| compound | space group | case | method | remark | result | experimental value |
|---|---|---|---|---|---|---|
| NiLa₂S₄ | I4/mmm, tetragonal | - | HSE03 | - | total magnetic moment per atom 0.10 μ_B/atom | - |
| NiCo₂Si₆ | I4/mmm, tetragonal | (100) surface plane, 3.8-Å-thick slab | r2SCAN | - | DOS near EF (about ±0.2 eV) 0.443 states/eV per atom | - |
| CoFe₂Mn₂ | C2/m, monoclinic | - | PET-OMat-S (machine-learned potential) | - | bulk modulus B0 177 GPa | - |
| TaGaTe₄ | P2/m, monoclinic | 2D slab, number of layers: 1 | PBE+D3(BJ) | - | E_form -0.05 eV/atom | - |
| VWS₂Te₂ | P6̄m2, hexagonal | In at the vanadium position, 1/4 substitution | PBE+D3(BJ) | - | substitutional energy 1.72 eV | - |
| α-Sn | Fd3̄m, cubic | (001) surface plane, 6.6 Å layer with hydrogen surface passivation | PET-OMAD-S (machine-learned potential) | - | γ (relative to bulk and molecular H₂) 0.639 J m⁻² | - |
| NiAs-type PtSb | - | (112̄0) surface plane, 10.6-Å-thick slab | PBE | - | work function 4.62 eV | - |
| SnZrS₂Se₂ | P2/m, monoclinic | 2D slab, 2L | PBE+D3(BJ) | - | work function 6.11 eV | - |
| δ′-NbN | P63/mmc | - | LDA | - | DOS near EF (about ±0.2 eV) 0.198 states/eV per atom; mean magnitude of the group velocity on the Fermi surface 4.887 10⁵ m/s | - |
| Ba₄S₃O | Pm3̄m, cubic | - | PBEsol | - | density 4.655 g/cm3; mean nearest-neighbour (NN) spacing 3.090 Å; lattice parameter along the a axis 6.179 Å; mean separation ⟨d⟩ between oxygen and its 6 closest neighbors 3.090 Å; mean separation ⟨d⟩ between sulfur and its 6 closest neighbors 3.090 Å | - |
| Zr₂HfCN₂ | Imm2, orthorhombic | - | PBE | - | DOS near EF (about ±0.2 eV) 0.286 states/eV per atom | - |
| Ge₇Si₅ | P3m1, trigonal | - | r2SCAN | - | calculated max. energy gap near EF 0.656 eV; calculated energy separation between the highest filled and lowest empty states 0.656 eV | - |
| Ge₃SnSi₂N₈ | Pm, monoclinic | - | mBJ | - | calculated E_gap 3.31 eV | - |
| Al₂ScAs₃ | P6̄m2, hexagonal | neutral vacant As site (next to 6 Al), 24-atom cell, μi = μi(pure element) | PET-OMAD-S (machine-learned potential) | - | E_form 1.68 eV | - |
| ordered Ta₀.₂₅Nb₀.₇₅ | Fm3̄m, cubic | (110) surface plane, 4.7-Å-thick slab | r2SCAN | doubtful: it includes the strain energy of another functional's geometry | surface formation energy 2.31 J m⁻² | - |
| ZnPtZr₄ | C2/m, monoclinic | (100) surface plane, 16.1-Å-thick slab | MACE-MPA-0 (machine-learned potential) | doubtful: the cell's symmetry or starting geometry may have kept it from a lower structure | surface formation energy 1.91 J m⁻² | - |
| wulfenite (MoPbO₄) | I4₁/a, tetragonal | - | PBE | - | cell volume per atom 15.6 A^3/atom | volume = 14.88 Å³/atom (diffraction) |
| LuFeGaO4 | Cm | - | MACE-MPA-0 (machine-learned potential) | - | cell volume per atom 12.7 A^3/atom | - |
| rutile VO₂ | P4₂/mnm, tetragonal | - | PBEsol | - | DOS near EF (about ±0.4 eV) 0.536 states/eV per atom; spin polarization near EF 71.81 %; maximum site-projected spin moment 0.803 μB | - |
| LiRbO | P6₃/mmc, hexagonal | Ni at the Li position, 1/8 substitution | RPBE | doubtful: it includes the strain energy of another functional's geometry | substitutional energy 2.65 eV | - |
| Ni₂CoFe | Pmm2, orthorhombic | (110) surface plane, 6.1-Å-thick slab | PBE | - | mean nearest-neighbour (NN) spacing 2.448 Å; distance between the top and bottom atomic planes of the slab 4.089 Å; smallest interatomic separation 2.418 Å | - |
| orthorhombic ZnGeN₂ | - | (100) surface plane, 10.9-Å-thick slab | PET-OMat-S (machine-learned potential) | - | surface formation energy 1.52 J m⁻² | - |
| NiCoSi₄ | R3̄m, rhombohedral | neutral Co-on-Si antisite (next to 4 Ni), 48 atoms/cell | PBE | - | avg. 1NN radial relaxation around the defect (+ outward, − inward) 0.085 Å; maximum displacement of a host atom from its unrelaxed position 0.126 Å | - |
| ordered LiCl₀.₅Br₀.₅ | P4/mmm, tetragonal | Mg at the Li position (next to 2 Br and 4 Cl), 1/16 substitution | PBE | - | net spin magnetic moment per cell 0.998 μB; maximum site-projected spin moment 0.193 μB | - |